With PET-OMAD-S (machine-learned potential), we obtain for In5Ga2Sb7 (R3m) a formation energy of -0.07 eV atom⁻¹.

With HSE03, we obtain for Nb2W2CN3 (Pmm2) (same cell size and shape as V2W2CN3) a calculated band gap of 0.00 eV.

With PET-OMat-S+D3(BJ) (machine-learned potential), we obtain for BeCd3Se2Te2 (Pmm2) (remark: without LO-TO splitting) a highest optical phonon frequency at Γ of 445 1/cm.

With evGW0@r²SCAN, we obtain for AuC2N3 (Cmcm) a calculated band gap of 3.62 eV.

With PET-OMAD-S (machine-learned potential), we obtain for ZrNi2Si2 (I4/mmm) an atomic volume of 13.4 Å3/atom. Experiment gives it a volume of 13.61 Å³/atom (diffraction).

With optB88-vdW, we obtain for LaAuSe2 (Pnnm) an atomic volume of 28.5 Å3/atom.

Calculations on Na2OsZnC6N6 (Fm-3m) with DFT (PBEsol) yield a median energy of optical transitions of 7.340 eV and a harmonic average of the effective mass of holes over crystal directions of 1.552 mₑ.

With HSE06 hybrid DFT, we obtain for CdAlBiS (R3m) (same cell size and shape as CdAlSbS) a calculated direct gap Eg,dir of 0.303 eV.

Calculations on Cu2MgSiSe2Te2 (Fmm2) with HSE06 hybrid DFT yield a lattice parameter a of 8.345 Å, a unit-cell parameter b of 8.442 Å, a unit-cell parameter c of 11.36 Å, a crystal density of 4.919 g/cm^3, a mean NN distance of 2.441 Å and an average distance d_avg from Se to the 4 nearest atoms of 2.470 Å.

Calculations on SrTiO3 (R-3) with rigid-ion Morse (force field) yield an atomic volume of 13.7 Å3/atom. In experiments on SrTiO3 (Pm-3m), the volume is 11.91 Å³/atom (diffraction).

With r2SCAN meta-GGA, we obtain for NaCO3 (R-3c) an atomic volume of 12.5 Å3/atom.

Calculations on C4F12P2 (P-1) (at 1 GPa) with r²SCAN+D3(BJ) yield a min. optical phonon freq. at Γ (imag. as negative) of 25.07 1/cm.

With PET-OMat-S (machine-learned potential), we obtain for Mn3MoRu2 (P4/mmm) a min. optical phonon freq. at Γ (imag. as negative) of 117.0 1/cm.

With MACE-MPA-0 (machine-learned potential), we obtain for CaAg2As2 (P-3m1) (remark: doubtful: it relaxed to a cell whose proportions differ from the given one's by over 8%) a Hill shear modulus of 16.20 GPa, a VRH Young's modulus of 43.45 GPa, an elastic stiffness constant C11 of 69.22 GPa, an elastic stiffness constant C12 of 36.10 GPa, an elastic stiffness constant C13 of 33.52 GPa and an elastic stiffness constant C33 of 66.14 GPa.

Calculations on Ti4NiAu (P4/mmm) with DFT (PBEsol) (remark: without LO-TO splitting) yield a highest optical phonon frequency at Γ of 318 1/cm.

With HSEsol, we obtain for CaPd3B (P4mm) a min. optical phonon freq. at Γ (imag. as negative) of 110.9 1/cm.

Calculations on MAX-phase Ti2CGe with MACE-MPA-0 (machine-learned potential) yield an atomic volume of 13.4 Å3/atom.

Calculations on Cu3AsSeS3 (R3m) with r2SCAN meta-GGA yield an electronic density of states near the Fermi level (within about 0.4 eV) of 0.379 states/eV per atom, a largest normal-mode wavenumber at the simulation cell's Brillouin-zone center of 316.5 1/cm and a mixing energy relative to Cu3AsS4 and Cu3AsSe4 in the P-43m structure of 5.544 meV per atom.

Calculations on Cs4Cu3Ag (Pmm2) ((001) plane strained biaxially by +1%) with r2SCAN meta-GGA yield an atomic volume of 40.2 Å3/atom.

With r²SCAN50, we obtain for Li6AgAuO2 (P-6m2) an atomic volume of 15.6 Å3/atom.

Calculations on rock-salt MgO ((110) plane strained biaxially by +3.6%) with rigid-ion Morse (force field) yield a strain energy of 24.50 meV per atom and a direction-averaged in-plane stress σip (positive for tension) of 10.90 GPa.

Calculations on YSc3InN5 (Imm2) with DFT (PBEsol) yield a harmonic average of the effective mass of holes over crystal directions of 0.455 mₑ, a Hill shear modulus of 129.9 GPa, a VRH Young's modulus of 318.6 GPa, a Poisson's ratio (Voigt–Reuss–Hill average) of 0.226 and a longitudinal sound velocity vl (polycrystalline) of 8.082 km/s.

Calculations on ordered HfTe0.75Se0.25 (I4mm) with r2SCAN meta-GGA yield an electronic density of states near the Fermi level (within about 0.4 eV) of 0.581 states/eV per atom.

With r2SCAN meta-GGA, we obtain for NaZnAs (P-6m2) an atomic volume of 22.5 Å3/atom.